Relaxed structures from a DFT study of interstitial Ag in SnO2 (P42/mnm)

They can include metastable forms and reference structures, such as a clean host or a free molecule. Learned potentials proposed many of the starting structures, and made any amorphous part.

A periodic cell (AgO48Sn24, charge +1), relaxed in r2SCAN:
73
Lattice="9.5187 0 0 0 9.5187 0 0 0 9.6027" pbc="T T T"
Sn 9.272 0.023 0.01
O 6.344 1.448 0.01
O 1.203 1.745 0.011
O 3.313 3.312 0.01
O 8.08 3.307 0.01
Sn 9.515 4.748 0.009
Sn 4.763 4.769 0.01
O 1.447 6.205 0.009
O 6.198 6.21 0.01
O 3.557 7.772 0.008
O 7.934 8.069 0.009
Ag 2.38 9.518 0.011
Sn 5.007 9.494 0.008
O 3.929 0.998 1.583
Sn 7.148 2.427 1.636
Sn 2.397 2.479 1.641
O 5.686 3.839 1.607
O 0.955 3.916 1.637
O 3.803 5.599 1.638
O 8.593 5.678 1.607
Sn 2.362 7.038 1.639
Sn 7.131 7.09 1.636
O 0.827 8.515 1.584
O 8.555 0.926 1.66
O 5.725 8.592 1.658
Sn 4.752 0.023 3.215
O 1.473 1.437 3.168
O 6.215 1.473 3.216
O 8.075 3.312 3.223
Sn 4.771 4.74 3.231
Sn 9.507 4.777 3.23
O 6.202 6.206 3.223
O 8.063 8.045 3.216
O 3.287 8.079 3.167
Sn 0.009 9.493 3.215
O 3.314 3.297 3.255
O 1.446 6.22 3.254
O 3.798 0.904 4.811
O 8.622 0.919 4.811
Sn 2.342 2.352 4.812
Sn 7.156 2.364 4.811
O 0.907 3.817 4.811
O 5.705 3.827 4.811
O 3.853 5.7 4.811
O 8.573 5.689 4.811
Sn 2.417 7.165 4.811
Sn 7.122 7.153 4.811
O 0.962 8.613 4.81
O 5.657 8.598 4.811
Sn 4.751 0.024 6.406
O 6.215 1.472 6.406
O 3.314 3.297 6.368
O 8.076 3.311 6.4
Sn 4.772 4.74 6.392
Sn 9.507 4.777 6.392
O 1.445 6.221 6.367
O 6.203 6.205 6.399
O 8.064 8.044 6.406
Sn 0.009 9.494 6.406
O 1.472 1.438 6.455
O 3.287 8.08 6.454
O 8.554 0.925 7.963
O 3.932 1.001 8.038
Sn 7.148 2.427 7.987
Sn 2.397 2.479 7.983
O 5.685 3.838 8.016
O 0.957 3.918 7.985
O 3.805 5.602 7.985
O 8.593 5.678 8.015
Sn 2.362 7.038 7.981
Sn 7.13 7.09 7.987
O 0.831 8.519 8.038
O 5.724 8.591 7.962
